First-principles data

MgZn2O3 (space group P-3m1, trigonal), (10-10) face, 7.8 Å film by hybrid DFT (HSE06) → computed minimum direct band gap 2.457 eV; vs experiment: MgZn2O3 (alloy, P63mc): band gap 3.99 eV (film, optical transmission)
B24AuSi7 (space group Cm, monoclinic), close pair by DFT (r2SCAN) (remark: doubtful: the moment doesn't fit the electron count, so bands are partly filled on this k-mesh) → net spin magnetisation per cell 0.962 μB, largest single-site spin moment (m_max) 0.088 μB
CaPd2Sn (space group P63/mmc), (10-10) surface, 11.8 Å film by r²SCAN+D3(BJ)-ATM → work function Φ 3.4 eV
Ca3PCl3 (space group Pm-3m, cubic) by DFT-LDA → longitudinal sound velocity v_l (polycrystalline) 6.037 km/s, shear sound speed (polycrystalline) 3.540 km/s, Debye temperature Θ_D from the average sound velocity 403.2 K
La8Ag6CuAu (space group I4/mmm) by PET-OMat-S (machine-learned potential) → B_0 51 GPa
InGa3BP5 (space group R3m, rhombohedral) by DFT (r2SCAN) → CBM effective mass 0.20 m_e
A15 Cr3Ge by OFR2 → DOS within ~0.4 eV of E_F 0.760 states/eV per atom
MgLa2MnO6 (space group R-3), (11-20) surface, 5.5 Å film by DFT (PBEsol) → total magnetic moment per atom 0.3 Bohr magnetons per atom
TaGaOBr4 (space group P1) by M05 → computed energy gap 3.1 eV
KYSiSe4 (space group P21, monoclinic) by r²SCAN50 → computed energy gap 5.8 eV
Zr2TiSiO8 (space group Cmm2, orthorhombic), Sb dopant on a Ti site, 1 in 4 by RS-DDH → computed widest DOS gap near the Fermi level E_F 2.264 eV, computed HOMO-LUMO gap 2.264 eV, net spin magnetisation per cell 1 μB, largest single-site spin moment (m_max) 0.670 μB
NaYTl2Cl6 (space group R-3) by DFT (PBEsol) → hole conductivity effective mass (directional harmonic mean) 5.168 m_e, G_H 5.75 GPa, aggregate Young's modulus Y (VRH) 15.47 GPa, C11 27.94 GPa, C12 16.82 GPa
MoNCl3 (molybdenum nitride trichloride) (space group P-1, triclinic), neutral N vacancy defect (site 2 of 2), 40-atom cell by r²SCAN+rVV10 (remark: doubtful: the result may have an error that comes from the set-up or the analysis) → largest single-site spin moment (m_max) 0.779 μB
Sr2PdNi3Sn4 (space group P-4m2, tetragonal) by DFT-LDA → DOS within ~0.4 eV of E_F 0.617 states/eV per atom
InGa7Te2Se6 (space group P1, triclinic), neutral Ga vacancy defect (site 1 of 7), 32-atom cell by HISS → computed widest DOS gap near the Fermi level E_F 0.976 eV, computed HOMO-LUMO gap 0.000 eV
NiSnBi (space group R-3m, rhombohedral), (11-20) face, 4.2 Å film by DFT (PBEsol) (remark: doubtful) → DOS within ~0.2 eV of E_F 0.397 states/eV per atom
ScAg2InO4 (space group P-3m1, trigonal), (10-10) face, 8.4 Å film by DFT (PBEsol) → E_vac − E_CBM 4.6 eV
Mn3Co5Ni2 (space group P4/mmm, tetragonal), (110) face, 3.4 Å film by DFT (PBEsol) (remark: not the ground state) → total magnetic moment per atom 2.1 Bohr magnetons per atom
NiPdTl12 (space group I4/mmm, tetragonal) by vdW-DF3-opt2 → volume 27 Å^3/atom
Ti3WCo2 (space group P4/mmm, tetragonal) by SevenNet-0 (machine-learned potential) → C44 4.94 GPa, ν_H 0.461, longitudinal sound velocity v_l (polycrystalline) 4.739 km/s, shear sound speed (polycrystalline) 1.279 km/s, Debye temperature Θ_D from the average sound velocity 179.6 K
Sr8Bi3SbO2 (space group Amm2) by DFT (r2SCAN) (remark: doubtful: a reported test of magnetic order or of stability may not show what is said of it) → computed energy gap 1.3 eV
MoRuAl4 (space group Cmmm, orthorhombic) by vdW-DF-C09 → DOS within ~0.2 eV of E_F 0.906 states/eV per atom
Ir2BiSbSe2 (space group P21) by HSEsol → strong optical absorption onset E_onset at 10 μm⁻¹ 1.934 eV, reflectivity R(λ = 589 nm) 48.58 %, refractive index n (λ = 589 nm) 5.456, imaginary refractive index (589 nm) 0.874, refractive index n (λ = 193 nm) 1.725, imaginary refractive index (193 nm) 2.483
Pt3Pd (space group P63/mmc, hexagonal) by MACE-MPA-0 (machine-learned potential) (remark: without LO-TO splitting) → highest optical phonon frequency at Γ 181 cm⁻¹